Simulation summary

When the PbTe2 (001) surface in Pnnm (7.1 Å thick film) is calculated with rev-vdW-DF2, the work function is 4.5 eV. When a neutral Se-on-Sb antisite (6-fold site) in a sheet of BiSb2GaSe6 (20-atom cell) is calculated with GAM (remark: doubtful), the work function is 5.3 eV. We ran PBEsol on the Sr2P (10-11) surface in R-3m (11.2 Å thick film) and found that its work function is 2.3 eV. When the PdNiAuIn2 (11-20) surface in P3m1 (8.7 Å thick film) is calculated with vdW-DF-C09, the work function is 4.4 eV. We ran r2SCAN on the (100) surface of SrCoRuGe2 in I-4m2 (4.1 Å film) and found that its work function is 3.7 eV. When the (110) surface of Mg4MnPd5 in P4/mmm (4.3 Å film) is calculated with PBEsol (remark: not the ground state), the work function is 4.0 eV. When the Mg4ZnSn3 (110) surface in P4/mmm (9.1 Å thick film) is calculated with r2SCAN+D3(BJ)-ATM, the work function is 3.8 eV. When the ZrTa3Ga2 (110) surface in Fmm2 (6.7 Å thick film) is calculated with r2SCAN, the work function is 4.0 eV. We ran r2SCAN+rVV10 on the (001) surface of VP4 in C2/c (10.8 Å film) and found that its work function is 5.1 eV. When the ZrRh5Al4 (110) surface in P4/mmm (8.4 Å thick film) is calculated with HSE06, the work function is 4.4 eV. We ran OFR2 on the IrAg2Zn8 (010) surface in Immm (10.1 Å thick film) and found that its work function is 4.4 eV. When the MnNi3Ga2 (11-20) surface in P-3m1 (8.1 Å thick film) is calculated with LDA, the work function is 4.8 eV. We ran PBEsol on the MgScCu2 (110) surface in Fm-3m (4.5 Å thick film) and found that its work function is 3.6 eV. We ran PBEsol on the Co4PtNi8 (001) surface in C2/m (10.2 Å thick film) and found that its work function is 4.3 eV. Measurements on Y2C (R-3m) find a work function of 2.9 eV (polycrystal, photoelectron spectroscopy). We ran r2SCAN on the anti-CdCl2-type Y2C (11-20) surface (5.3 Å thick film) and found that its work function is 3.0 eV. We ran r2SCAN on the (110) surface of BaPdZnSb2 in P4/nmm (7.1 Å film) and found that its work function is 3.8 eV. We ran r2SCAN on the α″-Fe8N (101) surface (12.4 Å thick film) and found that its work function is 4.7 eV. We ran PBEsol on the CoNiAs (110) surface in F-43m (3.8 Å thick film) and found that its work function is 4.8 eV. We ran LDA on a slab cut parallel to the (110) plane of HfIrSn (≈9 Å thick, Ir → Pt substitution at the outermost Ir sites) and found that its work function is 4.6 eV. When the ThPtAl (10-10) surface in P-62m (6.2 Å thick film) is calculated with HSE06, the work function is 2.9 eV. When the La3IrNi2Sn3 (10-10) surface in P-62m (6.4 Å thick film) is calculated with PBEsol, the work function is 2.6 eV. We ran r2SCAN on the CaLaPt4In2 (11-20) surface in P-6m2 (6.9 Å thick film) and found that its work function is 3.6 eV. When Rh_Mn⁰ in a sheet of RhMn3Te8 (36 atoms per supercell) is calculated with HSE06, the work function is 4.9 eV. When a slab cut parallel to the (110) plane of Ag3CuAl2 (slab thickness of about 9 Å, indexed in the ordered cell, Ag atoms nearest the surface replaced with Ir) is calculated with r2SCAN, the work function is 4.7 eV. We ran PBEsol on the Cs2IrCl4Br2 (100) surface in I4/mmm (7.4 Å thick film) and found that its work function is 5.9 eV. We ran PBEsol on the GdAu2Si2 (100) surface in I4/mmm (6.3 Å thick film) and found that its work function is 4.4 eV. We ran HSE06 on a slab cut parallel to the (110) plane of NiSe (roughly 9 angstroms thick) and found that its work function is 4.9 eV. We ran LDA on the (110) surface of Fe2AlSi in P4/mmm (15.7 Å film) and found that its work function is 4.9 eV. When V_Se⁰ in a sheet of SbSe2 (48 atoms per supercell) is calculated with HSE06, the work function is 5.4 eV. We ran LDA on the (10-10) surface of Pt3Cu2 in P-3m1 (9.4 Å film) and found that its work function is 5.4 eV. When a (11-20) film of Y2CuAs2 (about 8 Å thick (on the ordered crystal's own axes), with Ag for the outermost Cu) is calculated with N12, the work function is 3.4 eV. When a slab cut parallel to the (100) plane of La3B2N4 (roughly 7 angstroms thick) is calculated with PBEsol+D3(BJ), the work function is 2.8 eV.